Calculated properties

Compound  Space group  Method  Mean atomic volume [Å^3/atom]  measured
monoclinic KYSO  P2/m, No. 10  MACE-MPA-0 (machine-learned potential)  22  -
CuScW2O8  C2/c  PBEsol  11  -
trigonal GaAlNAs  P3m1, No. 156  PBE  17  -
orthorhombic ordered Si₀.₅Ge₀.₅  Cmc2₁, No. 36  LDA  21  -
Si  -  PET-OMat-S (machine-learned potential)  20  volume 20.02 Å³/atom (298 K, diffraction)
monoclinic Sn₂SiGeO₈  Pm, No. 6  SevenNet-0 (machine-learned potential)  11  -
Nb4CN2  I4/mmm  PBE  12  -
Ni  -  SevenNet-l3i5 (machine-learned potential)  11  volume 10.94 Å³/atom (diffraction)
Pt  -  r2SCAN  15  volume 15.09 Å³/atom (diffraction)
Ga  Cmce  PBEsol  19  volume 19.47 Å³/atom (diffraction)
monoclinic ordered Si₀.₇₅Ge₀.₂₅O₂  C2, No. 5  MACE-MPA-0 (machine-learned potential)  16  -
monoclinic In₃Al₂As₂P₃  Cm, No. 8  SevenNet-0 (machine-learned potential)  25  -
In2AlGaO6  Cm  MACE-MPA-0 (machine-learned potential)  12  -
orthorhombic InAlPAs  Pmn2₁, No. 31  PBE  25  -
HfTiO4  C2  PBE  13  -
rhombohedral GeSe  R3m  LDA  21  GeSe (Pnma): volume 22.91 Å³/atom (diffraction)
hexagonal Ti₄HgPbC₂  P6̄m2, No. 187  PET-OMAD-S (machine-learned potential)  15  -
monoclinic SnGe₃Si₈  Cm, No. 8  PET-OMat-S (machine-learned potential)  22  -
GaInSb2  Cm  MACE-MPA-0 (machine-learned potential)  26  -
Co2NiRhAg4Cu8  P4mm  PET-OMat-S (machine-learned potential)  13  -
hexagonal Y₃NiPd₂Al₃  P6̄, No. 174  PBEsol  19  -
rock-salt PbSe  Fm3̄m, No. 225  CHGNet 0.3.0 (machine-learned potential)  30  volume 28.45 Å³/atom (120 K, diffraction)
Au  -  PBEsol  17  volume 16.88 Å³/atom (293 K, diffraction)
SnGe3Se4  Pm-3m  PBEsol  23  -
orthorhombic SnSeS  Imma, No. 74  LDA  24  -
monoclinic Sb₂STe₂  P2₁/m, No. 11  r2SCAN  33  -
Hf2ZrC3  C2/m  PET-OMat-S (machine-learned potential)  13  -
trigonal Sc₃Ga₂B₄Al₃N₁₂  P3, No. 143  r2SCAN  10  -
monoclinic ordered Mg₀.₈Zn₀.₂S  C2/m, No. 12  PET-MAD-S 1.6 (machine-learned potential)  17  -
cubic ordered Si₀.₃₇₅Ge₀.₆₂₅  P4̄3m, No. 215  AM05  22  -
monoclinic BeAlGaO₄  P2₁/m, No. 11  PBE  11  -
orthorhombic InAlO₃  Imma, No. 74  PBEsol  10  -